First-principles data

hexagonal LaBr3(0001), 11.1 Å thick film | HSE06 hybrid DFT | average distance from each atom to its closest neighbor: 3.017 angstrom | extent of the slab's atomic coordinates along the surface normal: 9.483 angstrom | minimum nearest-neighbour distance: 2.924 angstrom
Cu2CaO3(100) (Pmmn), 4.1 Å thick film | r2SCAN meta-GGA | average distance from each atom to its closest neighbor: 1.902 angstrom | extent of the slab's atomic coordinates along the surface normal: 2.159 angstrom | minimum nearest-neighbour distance: 1.828 angstrom
Sn2ZrHfSe8 (P-3m1), I atom occupying a Se lattice site (site 2 of 4), 1 out of 24 | r2SCAN+D3(BJ) (remark: doubtful) | total spin magnetic moment of the cell: 0.296 Bohr magnetons | largest on-site spin moment: 0.022 Bohr magnetons
IrBaAs2, (001)-oriented slab, roughly 11 angstroms thick, using the ordered phase's crystallographic axes | HISS | N(E) within ~0.2 eV of EF: 0.336 states/eV per atom
AlBiO3 (P4mm), Cd atom occupying an Al lattice site, 1 out of 8 | r2SCAN+D3(BJ)-ATM | energy of substitution: 7.06 eV
MgTi3C (Pm-3m), neutral Mg-on-Ti antisite, 40-atom cell, from the pure elements | OFR2 (remark: doubtful: it includes the strain energy of another functional's geometry) | formation enthalpy: 1.25 eV
LuO2(010) (C2/m), 5.3 Å thick film | optB88-vdW | ionisation energy: 4.06 eV
Zn2PN3 (Cmc21), Ni substituting for P, 25% Ni | r2SCAN+rVV10 | calculated largest Eg near the Fermi energy: 1.935 eV | calculated energy separation between the highest filled and lowest empty states: 0.000 eV; vs expt.: Zn2PN3 (Cmc21): optical gap = 3.7 eV (at an unstated temperature, by diffuse reflectance spectroscopy, on a powder)
Cu2Pt7Ba3 (R-3m), neutral vacant Cu site, supercell size: 36 atoms | HSE06 hybrid DFT | N(E) within ~0.4 eV of EF: 0.267 states/eV per atom
HfMgO3 (R-3), neutral Hf antisite on the Mg site, pure-element reservoirs, 40-atom supercell | r2SCAN+D3(BJ) | formation enthalpy: 2.53 eV
CoMn3(0001) (P63/mmc), 3.9 Å thick film | r2SCAN meta-GGA | surface energy per unit area: 2.97 J m⁻²
CuZn15 (P-6m2), Ga substituting for Zn (site 1 of 5), 1 in 45 | HSE06 hybrid DFT (remark: doubtful) | N(E) within ~0.4 eV of EF: 0.152 states/eV per atom
Zr2Ti3Si4 (P21/c), (010) surface, 6.8 Å film | HSE06 hybrid DFT | calculated band-gap energy: 0.00 eV
AgNCO (Cmcm), Cr atom occupying an Ag lattice site, 25% Cr substitution | PBEsol+DMFT | maximum PM-phase persistent d-shell moment: 4.481 Bohr magnetons | largest instantaneous d-shell magnetic moment: 4.540 Bohr magnetons
TiCr2NiO6 (R3) | SCAN+rVV10 | largest on-site spin moment: 2.852 Bohr magnetons
ZnIr5W4 (P4/mmm), neutral C interstitial defect, supercell size: 40 atoms | DFT (PBEsol) | N(E) within ~0.4 eV of EF: 0.466 states/eV per atom
VInCsCl6 (P312) | r2SCAN meta-GGA (remark: not the ground state) | conduction-band effective mass: 0.98 m_0
Zr3La4O12 (R-3), N atom occupying an O lattice site (4-fold site), 1 out of 24 | r2SCAN meta-GGA | total spin magnetic moment of the cell: 1 Bohr magnetons | largest on-site spin moment: 0.704 Bohr magnetons
Au4PtSc5 (P4/mmm) | r2SCAN+SOC | N(E) within ~0.2 eV of EF: 0.585 states/eV per atom
Zn3Mg3Ni4Sr2 (Cmmm) | HSE06 hybrid DFT (remark: doubtful: the cell and its end members may not have kept one structure) | excess enthalpy over a mechanical mixture of P6/mmm SrNi2Zn3 and P6/mmm SrNi2Mg3: 9.331 meV/atom
Al2SSe2 (Imm2), (110) surface, 10.8 Å film | HISS | calculated direct band gap: 3.702 eV
NbTaLa2O8 (P2), Zr atom occupying a La lattice site (site 1 of 2), 1 out of 4 | r2SCAN meta-GGA | calculated largest Eg near the Fermi energy: 3.102 eV | calculated energy separation between the highest filled and lowest empty states: 0.452 eV
YAsO (Imm2) | HSE06 hybrid DFT (remark: doubtful: it includes the strain energy of another functional's geometry) | E_f: -2.47 eV/atom
Ti2MnO4 (I41/amd), neutral vacant Ti site, supercell size: 28 atoms | DFT (PBEsol) | N(E) within ~0.4 eV of EF: 0.370 states/eV per atom | spin polarization P close to the Fermi level: -59.98 % | total spin magnetic moment of the cell: 16.04 Bohr magnetons | largest on-site spin moment: 3.816 Bohr magnetons
AuLaS2 (Pbcm), neutral vacant La site, supercell size: 32 atoms | r2SCAN meta-GGA | average nearest-neighbor outward relaxation at the defect site: -0.076 angstrom | maximum change in position of a host atom: 0.434 angstrom
AuSb (Pnma) | SevenNet-l3i5 (machine-learned potential) | average volume per atom: 23.3 Å3/atom
Sc3NiC4 (Immm), (100) surface, 5.1 Å film | r2SCAN meta-GGA | average distance from each atom to its closest neighbor: 1.820 angstrom | extent of the slab's atomic coordinates along the surface normal: 3.340 angstrom | minimum nearest-neighbour distance: 1.340 angstrom
2H-NiBaO3 | HSE06 hybrid DFT | Voigt–Reuss–Hill shear modulus: 24.67 GPa | Hill Young's modulus EH: 68.20 GPa | single-crystal elastic constant C11: 167.0 GPa | single-crystal elastic constant C12: 64.46 GPa | single-crystal elastic constant C13: 33.09 GPa | single-crystal elastic constant C33: 286.2 GPa
Ti4Hf3CN6 (R3m) | PET-OMAD-S (machine-learned potential) | Voigt–Reuss–Hill shear modulus: 160.8 GPa | Hill Young's modulus EH: 398.4 GPa | single-crystal elastic constant C11: 459.0 GPa | single-crystal elastic constant C12: 133.7 GPa | single-crystal elastic constant C13: 171.6 GPa | single-crystal elastic constant C33: 416.3 GPa
NaO4I(001) (C2/c), 5.9 Å thick film | HSE06 hybrid DFT | EA: 5.21 eV
Hf4BC3 (Pm-3m), neutral Hf vacancy (next to 2 B and 4 C), 32-atom cell | r2SCAN meta-GGA | average nearest-neighbor outward relaxation at the defect site: 0.093 angstrom | maximum change in position of a host atom: 0.126 angstrom
NbRhO4(100) (I41md), 10.1 Å thick film | HSE06 hybrid DFT | calculated direct band gap: 0.798 eV